Computed values

We ran r²SCAN on EuMg(CO₃)₂ (space group #26) and found that its volume is 11.1 Å³/atom.

When AlB2-type CaGa₂ is calculated with r²SCAN, the volume is 22.8 Å³/atom.

When the La-Rh-In compound LaRhIn₂ (space group #63) is calculated with PBEsol, the volume is 22.5 Å³/atom. Experiment gives LaRhIn2 (Cmcm) a volume of 22.85 Å³/atom (diffraction).

We ran r2SCAN+U on lithium nickel oxide (LiNi₃O₆) (space group #146) and found that its volume is 8.9 Å³/atom.